DFT results

With optB86b-vdW, we obtain for tetragonal IrPt9Mg2 in P4/mmm a cell volume per atom of 15 Å³ per atom.
With r²SCAN+rVV10, we obtain for monoclinic SnMnLi2S4 in Pc a cell volume per atom of 22 Å³ per atom.
With SevenNet-l3i5 (machine-learned potential), we obtain for tetragonal AlNi2Ca in P4/mmm a cell volume per atom of 15 Å³ per atom.
Calculations on Ca4SSe3 in Cmmm with TM yield a cell volume per atom of 25 Å³ per atom.
Calculations on orthorhombic CuLuBaS2Te in Cmcm with DFT-PBEsol yield a cell volume per atom of 26 Å³ per atom.
With GAM, we obtain for hexagonal NiPdBa2Sb2 in P-6m2 a cell volume per atom of 31 Å³ per atom.
Calculations on rhombohedral MoHf4 in R-3m with DFT-PBEsol yield a cell volume per atom of 20 Å³ per atom.
With BLYP, we obtain for trigonal AlB2N2P in P3m1 a cell volume per atom of 10 Å³ per atom.
Calculations on trigonal Ni2Co7 in P-31m with MACE-MPA-0 (machine-learned potential) yield a cell volume per atom of 11 Å³ per atom.
Calculations on tetragonal Zr4NO in P-421m with DFT-r2SCAN yield a cell volume per atom of 16 Å³ per atom.
Calculations on h-W2N3 (uniaxially strained by +3.6% along [0001]) with r²SCAN+D3(BJ) yield a cell volume per atom of 12 Å³ per atom.
Calculations on Li2ZnBr2I2 in P1 with DFT-HSE06 yield a cell volume per atom of 32 Å³ per atom.
Calculations on trigonal RuPd in P-3m1 with r²SCAN+SOC yield a cell volume per atom of 14 Å³ per atom.
Calculations on Pb2CdSnTe4 in R3m (-1.5% uniaxial strain along [0001]) with DFT-PBEsol yield a cell volume per atom of 31 Å³ per atom.
Calculations on tetragonal CuPN2 in I-42d with PET-MAD-S 1.6 (machine-learned potential) yield a cell volume per atom of 10 Å³ per atom.
Calculations on tetragonal Ga2Os2LaC in P4/mmm with r²SCAN+SOC yield a cell volume per atom of 16 Å³ per atom.
Calculations on Ca5Al4Sn in P4/mmm with MACE-MPA-0 (machine-learned potential) yield a cell volume per atom of 26 Å³ per atom.
With PET-OMAD-S (machine-learned potential), we obtain for trigonal Ni8Nb3Ta in P3m1 (+0.5% equibiaxial strain in (10-10)) a cell volume per atom of 13 Å³ per atom.
Calculations on hexagonal AgSrAs in P-6m2 with DFT-HSE06 yield a cell volume per atom of 26 Å³ per atom. As measured, AgSrAs (P63/mmc) has a volume of 24.55 Å³/atom (diffraction).
With DFT-PBEsol, we obtain for C14 Co2Ta (+1.2% equibiaxial strain in (10-10)) a cell volume per atom of 12 Å³ per atom. Experiment gives unstrained Co2Ta (Fd-3m) a volume of 12.59 Å³/atom (diffraction).
With rev-vdW-DF2, we obtain for trigonal WZrSe2Te2 in P-3m1 a cell volume per atom of 24 Å³ per atom.
With DFT (LDA), we obtain for Na2SeS in P63mc (-0.8% biaxial strain in the (10-10) plane) a cell volume per atom of 22 Å³ per atom.
Calculations on BC2V6 in R-3 (-1% biaxial strain in the (0001) plane) with DFT-PBEsol yield a cell volume per atom of 11 Å³ per atom.
Calculations on monoclinic Ti3B2O in C2/m with DFT-r2SCAN yield a cell volume per atom of 11 Å³ per atom.
Calculations on cubic Laves phase Co2Y in Fd-3m with MACE-MPA-0 (machine-learned potential) yield a cell volume per atom of 15 Å³ per atom. Measurements on Co2Y (Fd-3m) find a volume of 15.65 Å³/atom (diffraction).
Calculations on monoclinic CoTaTe2 in P21/c (P = 1.5 GPa) with rev-vdW-DF2 yield a cell volume per atom of 22 Å³ per atom. In the lab, CoTaTe2 (P21/c) at ambient pressure shows a volume of 22.21 Å³/atom (298 K, diffraction).
Calculations on monoclinic ZrHfCd2N4 in P2/m with DFT-PBEsol yield a cell volume per atom of 13 Å³ per atom.
With DFT-PBEsol, we obtain for tetragonal Pd5Co3 in P4/mmm (+1.5% equibiaxial strain in (001)) a cell volume per atom of 13 Å³ per atom.
Calculations on Ga2SeS in Cm with rev-vdW-DF2 yield a cell volume per atom of 23 Å³ per atom.
With SOGGA11, we obtain for tetragonal VMo4N4 in I4/m a cell volume per atom of 10 Å³ per atom.
With EAM (force field), we obtain for trigonal Al3AgTi in P3m1 a cell volume per atom of 20 Å³ per atom.
Calculations on hexagonal InPt2 in P63/mmc with DFT-HSE06 yield a cell volume per atom of 17 Å³ per atom.